At the BEEF-vdW level, neutral antisite niobium on the tantalum sublattice (Nb<sub>Ta</sub>) (site 1 of 2) in ordered TiTa<sub>0.75</sub>Nb<sub>0.25</sub>C<sub>2</sub> (No. 2) (32-atom cell) shows a D(E) averaged from about 0.4 eV below to about 0.4 eV above E<sub>F</sub> of 0.311 states/eV per atom.
Experiment gives undoped YVO4 (zircon, I41/amd) a band gap of 3.8 eV (single crystal, optical absorption and reflectance). At the DFT-HSE06 level, H substituting for O in YVO4 (I41/amd) (1 in 24) shows a computed widest DOS gap near the Fermi level E<sub>F</sub> of 2.378 eV, a computed ε(lowest unoccupied) − ε(highest occupied) of 1.906 eV, a total magnetization of the cell of 1 μB and a maximum spin magnetic moment on a single atom of 0.898 μB.
At the DFT-HSE06 level, a platinum-on-aluminum substitution (Pt<sub>Al</sub>) (6-fold site) in sillimanite (Al<sub>2</sub>SiO<sub>5</sub>) (1 in 8) shows an energy of substitution of 8.27 eV.
According to MGGAC, a neutral Se interstitial in TiSn3S7Se (R3m) (24-atom cell) (remark: doubtful: the moment doesn't fit the electron count, so bands are partly filled on this k-mesh) has a total magnetization of the cell of 1.082 μB and a maximum spin magnetic moment on a single atom of 0.453 μB.
According to DFT-r2SCAN, a neutral Tl interstitial in FrTl2In (P21/m) (32-atom cell) has a D(E) averaged from about 0.4 eV below to about 0.4 eV above E<sub>F</sub> of 0.439 states/eV per atom.
According to DFT-HSE06, CsCrP<sub>2</sub>S<sub>7</sub> (No. 5) has a computed widest DOS gap near the Fermi level E<sub>F</sub> of 2.921 eV, a computed ε(lowest unoccupied) − ε(highest occupied) of 2.921 eV and a maximum spin magnetic moment on a single atom of 2.943 μB.
At the DFT-r2SCAN level, a (001) surface slab of TiPtAu (about 8 Å thick (on the ordered crystal's own axes)) shows a work function of 5.05 eV.
According to MS1, Ag2Fe2Rh8AlGa3 (I4/mmm) (remark: doubtful: it includes the strain energy of another functional's geometry) has a mixing energy relative to AgFeRh<sub>4</sub>Al<sub>2</sub> and AgFeRh<sub>4</sub>Ga<sub>2</sub> in the P4/mmm structure of -3.282 meV/atom.
At the DFT-HSE06 level, ordered Mg<sub>0.25</sub>Zn<sub>0.75</sub>S<sub>0.5</sub>Se<sub>0.5</sub> (No. 156) shows a computed widest DOS gap near the Fermi level E<sub>F</sub> of 2.468 eV and a computed ε(lowest unoccupied) − ε(highest occupied) of 2.468 eV.
According to PBEsol+DMFT, Zn substituting for Fe in Fe2PtPdSi2 (P4mm) (1 in 8) has a highest long-lived on-site d-electron moment in the paramagnetic (PM) phase of 1.975 μB and a largest unscreened (instantaneous) d-shell local moment of 2.384 μB.
At the DFT-r2SCAN level, a (110) slab of ordered In<sub>0.5</sub>Al<sub>0.5</sub>Bi (No. 122) (9.3 Å film) shows a surface formation energy of 0.39 J/m2.
At the DFT (LDA) level, a (11-20) slab of ZnBi<sub>2</sub>O<sub>6</sub> (No. 162) (8.2 Å film) shows an ionization energy of 7.95 eV.
At the DFT-r2SCAN level, Cs<sub>2</sub>AgCuBrCl<sub>5</sub> (No. 42) shows a formation enthalpy of -1.34 eV per atom.
At the DFT-r2SCAN level, a neutral cobalt vacancy (V<sub>Co</sub>) in Y<sub>2</sub>Co<sub>2</sub>Ga (No. 127) (30-atom cell) shows a maximum host-atom displacement Δr<sub>max</sub> of 0.165 Å.
According to DFT-r2SCAN, the (110) surface of CoCrO4 (Cmcm) (13.4 Å film) (remark: doubtful: the cell isn't fully relaxed) has a maximum spin magnetic moment on a single atom of 2.652 μB.
According to r2SCAN+SOC, a neutral aluminum vacancy (V<sub>Al</sub>) in Hf<sub>3</sub>Au<sub>2</sub>Al (No. 227) (24-atom cell, from the pure elements) has a ΔE<sub>f</sub> of 2.38 eV.
At the DFT (LDA) level, Sc<sub>4</sub>SbAs<sub>3</sub>O<sub>12</sub> (No. 160) shows a computed bandgap energy of 3.91 eV.
At the TM level, a molybdenum-on-titanium substitution (Mo<sub>Ti</sub>) in TiIr<sub>3</sub> (No. 194) (1 in 6) (remark: doubtful: it includes the strain energy of another functional's geometry) shows an energy of substitution of 0.76 eV.
According to DFT-r2SCAN, a neutral phosphorus vacancy (V<sub>P</sub>) (site 2 of 4) in InAl<sub>5</sub>P<sub>4</sub>As<sub>2</sub> (No. 6) (24-atom cell, from the pure elements) has a ΔE<sub>f</sub> of 4.47 eV.
At the DFT-r2SCAN level, a barium-on-cesium substitution (Ba<sub>Cs</sub>) in tetragonal cesium superoxide (1 in 8) shows a D(E) averaged from about 0.4 eV below to about 0.4 eV above E<sub>F</sub> of 1.354 states/eV per atom.
According to r2SCAN+rVV10, a platinum-on-nickel substitution (Pt<sub>Ni</sub>) in NiRhF<sub>6</sub> (No. 148) (1 in 4) has a total magnetization of the cell of 8 μB and a maximum spin magnetic moment on a single atom of 1.821 μB.
According to vdW-DF-C09, a zinc-on-palladium substitution (Zn<sub>Pd</sub>) (site 2 of 5) in NbPd<sub>12</sub>Al<sub>3</sub> (No. 123) (8.33% Zn) has a D(E) averaged from about 0.4 eV below to about 0.4 eV above E<sub>F</sub> of 0.244 states/eV per atom.
At the HISS level, ordered ZnSi<sub>0.5</sub>Ge<sub>0.5</sub>P<sub>1.5</sub>Sb<sub>0.5</sub> (No. 1) shows a directionally averaged hole effective mass (harmonic mean) of 0.243 m₀, a Hill shear modulus of 53.62 GPa, a VRH Young's modulus of 132.4 GPa, a maximum phonon frequency at Γ (simulation cell) of 487.1 cm-1, a Poisson's ratio (Voigt–Reuss–Hill average) of 0.235 and a longitudinal sound speed in the polycrystalline material of 5.940 km/s.
At the DFT-r2SCAN level, a (100) slab of CuSn<sub>4</sub> (No. 125) (12.6 Å film) (remark: doubtful: the cells may differ in a second way, such as a distortion that only some of them made, so their differences needn't come from the stated change) shows a slab thickness between the outermost nuclei of 11.82 Å.
According to DFT-r2SCAN, a 2D sheet of Bi<sub>2</sub>S<sub>2</sub>Se has an E<sub>vac</sub> − E<sub>CBM</sub> of 5.22 eV.
At the DFT-PBEsol level, a neutral cobalt vacancy (Vac<sub>Co</sub>) in V<sub>6</sub>MnCo (No. 123) (32-atom cell, from the pure elements) shows a ΔE<sub>f</sub> of 3.85 eV.
At the DFT-PBEsol level, a (010) slab of Zr<sub>2</sub>TiN<sub>2</sub> (No. 12) (6.9 Å film) shows a D(E) averaged from about 0.2 eV below to about 0.2 eV above E<sub>F</sub> of 0.603 states/eV per atom.
At the v2-sregTM level, a (0001) surface slab of Au<sub>3</sub>Sb<sub>2</sub> (about 8 Å thick, with Ni for the outermost Au) shows a D(E) averaged from about 0.2 eV below to about 0.2 eV above E<sub>F</sub> of 0.740 states/eV per atom.
According to DFT (LDA), a sheet of CdI2-type SiS2 (P-3m1) (2 layers) has a directionally averaged hole effective mass (harmonic mean) of 0.328 m₀.
According to DFT-r2SCAN, a (010) surface slab of AgCo<sub>2</sub>NiF<sub>8</sub> (about 10 Å thick (on the ordered crystal's own axes)) (remark: not the ground state) has a net magnetization of 0.75 Bohr magnetons per atom.
At the SevenNet-l3i5 (machine-learned potential) level, Hf3ZrO8 (I-42m) shows a mixing energy relative to HfO<sub>2</sub> and ZrO<sub>2</sub> in the P42/nmc structure of 1.193 meV/atom.
According to DFT-r2SCAN, Ba<sub>2</sub>YO<sub>3</sub>F (No. 129) has a directionally averaged hole effective mass (harmonic mean) of 1.206 m₀.